Within DFT-HSE06, Mg6Al2N (Fm-3m) (remark: without LO-TO splitting) is found to have a highest zone-center phonon frequency of 468 cm⁻¹.
Within HSE06+D3, IrSF (P3m1, #156) (at 6 GPa) (remark: without LO-TO splitting) is found to have a highest zone-center phonon frequency of 486 cm⁻¹.
Within SevenNet-l3i5 (machine-learned potential), Au2SbCuIn2 (P-4m2, #115) (remark: without LO-TO splitting) is found to have a highest zone-center phonon frequency of 128 cm⁻¹.
Within DFT-PBEsol, RbBe2F5 (C2, #5) (remark: without LO-TO splitting) is found to have a highest zone-center phonon frequency of 951 cm⁻¹.
Sc3Ru2Tl (P4/mmm) (on the lattice of Sc3Ru2Al) was studied in SG4 (remark: without LO-TO splitting), where its highest zone-center phonon frequency equals 340 cm⁻¹.
Within DFT-PBEsol, D019 Fe3Sn (P63/mmc, #194) (uniaxial strain ε = +1% along [1-100]) (remark: without LO-TO splitting) is found to have a highest zone-center phonon frequency of 270 cm⁻¹.
K2SCl6 (Fm-3m, #225) was studied in PET-MAD-S 1.6 (machine-learned potential) (remark: without LO-TO splitting), where its highest zone-center phonon frequency equals 367 cm⁻¹.
Within rVV10, Mo3S2SeTe3 (Cm, #8) (at 6 GPa) (remark: without LO-TO splitting) is found to have a highest zone-center phonon frequency of 395 cm⁻¹.
Within DFT-r2SCAN, KNa2P (Pmmn, #59) (remark: without LO-TO splitting) is found to have a highest zone-center phonon frequency of 235 cm⁻¹.
Mg2Ni3Si Laves phase was studied in DFT-PBEsol (remark: without LO-TO splitting), where its highest zone-center phonon frequency equals 436 cm⁻¹.
Within DFT-PBEsol, Ti4AuC2Sb (P-6m2, #187) (remark: without LO-TO splitting) is found to have a highest zone-center phonon frequency of 618 cm⁻¹.
Within DFT-PBEsol, SrGa4Se7 (C2/c, #15) (remark: without LO-TO splitting) is found to have a highest zone-center phonon frequency of 284 cm⁻¹.
Within PET-OMAD-S (machine-learned potential), ScPO4 (Cmmm, #65) (remark: without LO-TO splitting) is found to have a highest zone-center phonon frequency of 860 cm⁻¹.
Cs2AlCl5 (I4mm, #107) was studied in DFT-PBEsol (remark: without LO-TO splitting), where its highest zone-center phonon frequency equals 440 cm⁻¹.
HgHfPd (P4/nmm, #129) was studied in DFT-r2SCAN (remark: without LO-TO splitting), where its highest zone-center phonon frequency equals 170 cm⁻¹.
CaZn (Pm-3m) was studied in AM05 (remark: without LO-TO splitting), where its highest zone-center phonon frequency equals 165 cm⁻¹.
Within r2SCAN+rVV10, Mo4STe7 (P3m1) (remark: without LO-TO splitting) is found to have a highest zone-center phonon frequency of 376 cm⁻¹.
Within SevenNet-0 (machine-learned potential), Li2Al (Cmcm, #63) (remark: without LO-TO splitting) is found to have a highest zone-center phonon frequency of 366 cm⁻¹.
AcScTeO6 (P312, #149) (uniaxial strain ε = -1% along [0001]) was studied in MACE-MPA-0+D3(BJ) (machine-learned potential) (remark: without LO-TO splitting), where its highest zone-center phonon frequency equals 683 cm⁻¹.
Within DFT-PBEsol, MgTi2C (R3m, #160) (remark: without LO-TO splitting) is found to have a highest zone-center phonon frequency of 655 cm⁻¹.
Sc2InAlN4 (R3m, #160) was studied in MACE-MPA-0 (machine-learned potential) (remark: without LO-TO splitting), where its highest zone-center phonon frequency equals 637 cm⁻¹.
KReCl6 (R-3, #148) was studied in PET-OMat-S (machine-learned potential) (remark: doubtful: it relaxed to a cell whose proportions differ from the given one's by over 8%; without LO-TO splitting), where its highest zone-center phonon frequency equals 362 cm⁻¹.
HfTiRu2 (Fm-3m, #225) (+1.2% equibiaxial strain in (001)) was studied in DFT-r2SCAN (remark: without LO-TO splitting), where its highest zone-center phonon frequency equals 237 cm⁻¹.
Within DFT-r2SCAN, L10 CoPt (uniaxial strain ε = -2.4% along [110]) (remark: without LO-TO splitting) is found to have a highest zone-center phonon frequency of 218 cm⁻¹.
Within rev-vdW-DF2, Lu2AgSn (Fm-3m, #225) (remark: without LO-TO splitting) is found to have a highest zone-center phonon frequency of 134 cm⁻¹.
Au2Ag5 (C2/m, #12) was studied in PET-OMat-S (machine-learned potential) (remark: without LO-TO splitting), where its highest zone-center phonon frequency equals 145 cm⁻¹.
Within GFN1-xTB (tight binding), Ge3Si7 (Imm2, #44) (uniaxial strain ε = +1% along [010]) (remark: without LO-TO splitting) is found to have a highest zone-center phonon frequency of 439 cm⁻¹. Measurements on Ge3Si7 (alloy, Fd-3m) find a highest zone-centre phonon of 499 cm⁻¹ (film, Raman).
Within optPBE-vdW, Hg3In3As2PSe3 (Cm, #8) (remark: without LO-TO splitting) is found to have a highest zone-center phonon frequency of 291 cm⁻¹.
Within GAM, Zr2FeRh (P4/mmm, #123) (remark: without LO-TO splitting) is found to have a highest zone-center phonon frequency of 209 cm⁻¹.
Within DFT-r2SCAN, MgCd4Te5 (I-4m2) (-3% biaxial strain in the (001) plane, other dimensions held) (remark: without LO-TO splitting) is found to have a highest zone-center phonon frequency of 291 cm⁻¹.
Within DFT-r2SCAN, Hg4SSe2Te (R3m) (on the lattice of Cd4SSe2Te) (remark: without LO-TO splitting) is found to have a highest zone-center phonon frequency of 253 cm⁻¹.
Within PET-OMat-S+D3(BJ) (machine-learned potential), Sc2In2AlN5 (R-3m, #166) (remark: without LO-TO splitting) is found to have a highest zone-center phonon frequency of 655 cm⁻¹.